Task: estimate the PET-OMAD-S (machine-learned potential) result for Hf3NbO8 (Pmm2) (-1.5% uniaxial strain along [001]).
Answer: strain energy E_s 2.377 meV per atom and longitudinal stress in uniaxial tension (+) or compression (−) -4.927 GPa

Task: estimate the GW (G0W0@PBE) result for aluminium nitride (Fm-3m) (at 3 GPa).
Answer: theoretical band gap E_g 6.22 eV
Measurements on AlN (hexagonal, P63mc) at ambient pressure find a band gap of 6.28 eV (0 K).

Q: What does r²SCAN give for NiCo3RuSi10 (Cm) (+1% uniaxial strain along [010])?
A: The lattice parameter a is 12.60 Å, the b-axis lattice constant is 3.805 Å, the unit-cell parameter c is 9.341 Å, the density ρ is 5.226 g/cc, the average nearest-neighbor distance is 2.306 Å and the shortest center-to-vertex distance in the Ru coordination polyhedron is 2.409 Å.

Task: estimate the rev-vdW-DF2 result for boron nitride (P-6m2).
Answer: G_H 96.27 GPa, Young's modulus E in the Hill approximation 234.9 GPa, elastic modulus C11 889.2 GPa, elastic modulus C12 201.3 GPa and elastic modulus C13 -0.52 GPa
Experiment gives BN (hexagonal, P63/mmc) a Young's modulus of 84 GPa (ceramic). Experiment gives BN (zincblende, F-43m) a shear modulus of 399 GPa (single crystal, Brillouin scattering).